DFT results

K₂O₂Pd (Cmc2₁)
functional: r²SCAN
theoretical widest gap near the Fermi level: 1.809 eV
theoretical gap between filled and empty levels: 1.809 eV

molybdenum ditelluride, sheet
functional: HSE06
theoretical widest gap near the Fermi level: 1.495 eV
theoretical gap between filled and empty levels: 1.495 eV

NiWO4 (C2/m), Sb substituting for Ni (site 2 of 2), 1 in 4
functional: HSE06
theoretical widest gap near the Fermi level: 2.293 eV
theoretical gap between filled and empty levels: 0.000 eV
net spin moment of the cell: 5 μB
largest spin moment on one atom: 1.742 μB
measured: undoped NiWO4 (wolframite, P2/c): band gap 2.97 eV

RuSi4P4 (P1), Sn substituting for P (site 4 of 4), 1 in 24
functional: PBEsol
theoretical widest gap near the Fermi level: 0.954 eV
theoretical gap between filled and empty levels: 0.000 eV
measured: undoped RuSi4P4 (P1): band gap 1.9 eV (powder, diffuse reflectance)

AlAs₃Ga₂ (C222₁), Zn_Ga (site 1 of 2), substitution level 1/8
functional: HSE06
theoretical widest gap near the Fermi level: 1.672 eV
theoretical gap between filled and empty levels: 0.000 eV

NaO₆RuSr₂ (P2₁/c)
functional: r²SCAN
theoretical widest gap near the Fermi level: 0.425 eV
theoretical gap between filled and empty levels: 0.000 eV

SrMg2H6 (P-31m), Au substituting for Mg, 1 in 6
functional: MVS
theoretical widest gap near the Fermi level: 1.131 eV
theoretical gap between filled and empty levels: 0.544 eV

Mg2Zn4SSe5 (P3m1), neutral Zn-on-Mg antisite (site 1 of 2), 48-atom cell
functional: HSE06
theoretical widest gap near the Fermi level: 2.645 eV
theoretical gap between filled and empty levels: 2.645 eV

Se2S (P21), Cl substituting for Se (site 2 of 2), 1 in 24
functional: HSE06+D3(BJ)
theoretical widest gap near the Fermi level: 1.270 eV
theoretical gap between filled and empty levels: 0.946 eV
net spin moment of the cell: 1 μB
largest spin moment on one atom: 0.336 μB

Cl₆LiOs (C2/m), Cl_Li⁰, supercell of 32 atoms
functional: PBE0
theoretical widest gap near the Fermi level: 2.549 eV
theoretical gap between filled and empty levels: 2.549 eV
net spin moment of the cell: 0.000 μB
largest spin moment on one atom: 1.853 μB

Br₂ClIn (C2), Br_Cl⁰, supercell of 32 atoms
functional: HSE06+D3(BJ)
theoretical widest gap near the Fermi level: 3.862 eV
theoretical gap between filled and empty levels: 3.862 eV

Cs2CO3 (P21/c), neutral Cs vacancy (12-fold site), 24-atom cell
functional: r²SCAN
theoretical widest gap near the Fermi level: 4.110 eV
theoretical gap between filled and empty levels: 0.000 eV

Fr3MnO4 (Imm2)
functional: HSE06
remark: doubtful: the cell isn't fully relaxed
theoretical widest gap near the Fermi level: 3.386 eV
theoretical gap between filled and empty levels: 3.386 eV
largest spin moment on one atom: 1.652 μB

thortveitite-type scandium pyrogermanate, vanadium atom occupying a germanium lattice site, 12.5% V doping
functional: PBEsol
remark: doubtful
theoretical widest gap near the Fermi level: 3.005 eV

silicon monotelluride, Al_Si in a sheet, substitution level 1/18
functional: HSE06
theoretical widest gap near the Fermi level: 0.741 eV
theoretical gap between filled and empty levels: 0.000 eV

CuZnGaSe3 (Cm)
functional: r²SCAN
theoretical widest gap near the Fermi level: 0.435 eV
theoretical gap between filled and empty levels: 0.435 eV

Ba₂BiNbO₆ (C2/c), Ge_Bi, substitution level 1/4
functional: HSE06
theoretical widest gap near the Fermi level: 2.356 eV
theoretical gap between filled and empty levels: 1.029 eV
net spin moment of the cell: 1 μB
largest spin moment on one atom: 0.158 μB
measured: Ba2BiNbO6 (double perovskite, R-3): band gap 2.8 eV (film, 300 K, UV-vis-NIR absorption)

tetragonal potassium manganese fluoride (I4/mcm)
functional: HSE06
theoretical widest gap near the Fermi level: 5.177 eV
theoretical gap between filled and empty levels: 5.177 eV
largest spin moment on one atom: 4.426 μB
measured: KMnF3 (Pnma): ordered moment 4.8 μB (for Mn, 10 K, neutron powder diffraction)

chalcopyrite ZnGeAs2 (I-42d)
functional: HSE12s
theoretical widest gap near the Fermi level: 1.123 eV
theoretical gap between filled and empty levels: 1.123 eV
measured: band gap 1.15 eV

alpha-copper(II) orthovanadate (P-1), Mo_V, substitution level 1/4
functional: HSE06
remark: doubtful
theoretical widest gap near the Fermi level: 0.526 eV
measured: undoped Cu3V2O8 (P-1): band gap 2.18 eV (powder, diffuse reflectance)

AlAs₂Ga₆P₅ (Cm), V_P⁰ (site 5 of 5), supercell of 42 atoms
functional: HSE06
theoretical widest gap near the Fermi level: 0.755 eV
theoretical gap between filled and empty levels: 0.458 eV
net spin moment of the cell: 1 μB
largest spin moment on one atom: 0.166 μB

Ba2InGaO5 (Ima2), Hg substituting for Ga, 1 in 4
functional: optB88-vdW
remark: doubtful: the moment doesn't fit the electron count, so bands are partly filled on this k-mesh
theoretical widest gap near the Fermi level: 1.598 eV
theoretical gap between filled and empty levels: 0.000 eV

antifluorite Mg2Ge (Fm-3m)
functional: vdW-DF-C09
theoretical widest gap near the Fermi level: 0.465 eV
theoretical gap between filled and empty levels: 0.465 eV
measured: band gap 0.57 eV

Ga₄O₇Sr (C2/c), S_O (site 1 of 4), substitution level 1/14
functional: DD-r2SCANH
theoretical widest gap near the Fermi level: 4.452 eV
theoretical gap between filled and empty levels: 4.452 eV